Calculated properties

According to PBE+D3, neutral V_O (site 3 of 4) in Sn2GeSiO8 (space group Cmm2) (24-atom cell, μ_i = μ_i(pure element)) (remark: doubtful: it includes the strain energy of another functional's geometry) has an E_f of 3.30 eV. According to PBE+D3(BJ), an ultrathin sheet of beta-GaSe (space group P6_3/mmc) (3-layer slab) has an ionisation energy of 5.33 eV. Measurements on GaSe (phase not stated) find an ionisation energy of 5.4 eV. According to RPBE, the (111) surface of bcc Fe (space group Im-3m) (5.6 Å film) has a vacuum work function of 3.88 eV. Experiment gives it a work function of 4.81 eV ((111) face). According to r2SCAN, Ag_Mg in ZnMgO2 (space group P-4m2) (1/8 substitution) has a substitution energy of 6.59 eV. According to LDA, an ultrathin sheet of orthorhombic GeS (space group Pnma) (2-layer slab) has an electron affinity χ of 3.72 eV. As measured, GeS (Pnma) has an electron affinity of 4.11 eV (photoemission ionisation energy minus band gap). At the PBE level, the (001) surface plane of TaLuO4 (space group P2/c) (7.9 Å thick film) shows an electron affinity χ of 3.15 eV. At the PBEsol level, the (111) surface plane of CaF2-type NiSi2 (12.4 Å thick film) shows a vacuum work function of 4.60 eV. In the lab, NiSi2 (Fm-3m) shows a work function of 5.03 eV. At the HSE06+D3(BJ) level, P substituting for Se (next to 3 Bi and 3 Sb) in BiSb3Se3Te3 (space group Cm) (1 in 9) (remark: doubtful) shows a total spin moment m_s of the cell of 0.000 Bohr magnetons and a highest spin magnetic moment among all atomic sites of 0.000 Bohr magnetons. At the r2SCAN level, the (110) surface plane of AlRu2Ti (space group P4/mmm) (6.4 Å thick film) shows a surface formation energy of 2.64 J m⁻². At the PBE+D3(BJ) level, the (11-20) surface plane of Al2Ga3PAs4 (space group R3m) (6.0 Å thick film) (remark: doubtful: it includes the strain energy of another functional's geometry) shows a surface formation energy of 0.95 J m⁻². At the PBEsol level, a (110) film of ScNbGa2 (about 8 Å thick) shows a vacuum work function of 3.82 eV. At the r2SCAN level, AlMn2B2 MAB phase shows a V/N of 8.9 Å^3/atom. As measured, AlMn2B2 (Cmmm) has a volume of 9.35 Å³/atom (diffraction). At the SevenNet-l3i5+D3(BJ) (machine-learned potential) level, a neutral O vacancy in spinel ZnGa2O4 (space group Fd-3m) (28-atom cell, from the pure elements) shows an E_f of 5.40 eV. According to vdW-DF-cx, rock-salt AlAs has a mean density of states in a window of roughly ±0.4 eV centred on E_F of 0.382 states/eV per atom. At the HSE06@PBE level, an ultrathin sheet of In2SeS (space group P6_3mc) (2-layer slab) (remark: doubtful) shows an ionisation energy of 6.10 eV. According to PBEsol, the (110) surface plane of full-Heusler Ni2MnGe (6.1 Å thick film) has a vacuum work function of 4.67 eV. According to PBE, the (010) surface plane of SrCl2 (space group Pnnm) (16.6 Å thick film) has an electron affinity χ of 2.43 eV. At the PBE level, the (001) surface plane of LuN (space group Fm-3m) (4.7 Å thick film) shows a surface formation energy of 1.15 J m⁻². According to PBEsol, Mg2Sr4P3Cl3 (space group C2/m) has a heat of formation of -1.34 eV atom⁻¹. At the PBEsol level, the (100) surface plane of theta-Al2O3 (17.4 Å thick film) (remark: doubtful: it includes the strain energy of another functional's geometry) shows a surface formation energy of 0.78 J m⁻². As measured, Al2O3 (phase not stated) has a mean surface energy of 0.905 J/m² (polycrystal). According to PBE, the (001) surface plane of Bi2ZnO6 (space group P4_2/mnm) (5.0 Å thick film) has a nearest-neighbor distance averaged over all atoms of 1.994 Å, an extent of the slab's atomic coordinates along the surface normal of 3.874 Å and a minimum interatomic distance of 1.979 Å. According to PBEsol, WHfC (space group P3m1) has a V/N of 13.8 Å^3/atom. At the r2SCAN level, ScYSi3N4O3 (space group Cmm2) (remark: doubtful: it includes the strain energy of another functional's geometry) shows a mixing energy relative to Y2Si3N4O3 and Sc2Si3N4O3 in the P-421m structure of 3.279 meV atom⁻¹. At the PBE level, the (10-10) surface plane of PtK2F6 (space group P-3m1) (15.3 Å thick film) shows a surface formation energy of 0.18 J m⁻². At the PBE+rVV10L level, In4ScAlAs2N4 (space group P3m1) (remark: doubtful: it includes the strain energy of another functional's geometry) shows a heat of formation of -0.18 eV atom⁻¹. According to PBE, the (001) surface plane of CoRu (space group P2/m) (6.4 Å thick film) has a surface formation energy of 2.28 J m⁻². According to PBE0@PBE, the (010) surface plane of Si2N2O (space group Cmc2_1) (5.5 Å thick film) has a calculated direct band gap of 4.968 eV. According to LDA, the (11-20) surface plane of GaLiGe (space group P6_3mc) (6.3 Å thick film) (remark: doubtful) has a mean density of states in a window of roughly ±0.2 eV centred on E_F of 0.222 states/eV per atom. According to PBEsol, the (100) surface plane of GeSiO4 (space group Pmn2_1) (4.2 Å thick film) has an electron affinity χ of 6.92 eV. At the PBE level, the (100) surface plane of AlGa4Sb5 (space group Imm2) (4.4 Å thick film) shows a surface formation energy of 0.39 J m⁻². According to PBE+D3(BJ), a sheet of ScVTe10 (space group Amm2) (2 layers) (remark: doubtful) has a vacuum work function of 4.80 eV. At the HSEsol level, Sr_Ca in MgCaC2N4 (space group C2/m) (1/4 substitution) shows a calculated largest E_g near the Fermi energy of 4.639 eV and a calculated HOMO-LUMO gap of 4.639 eV.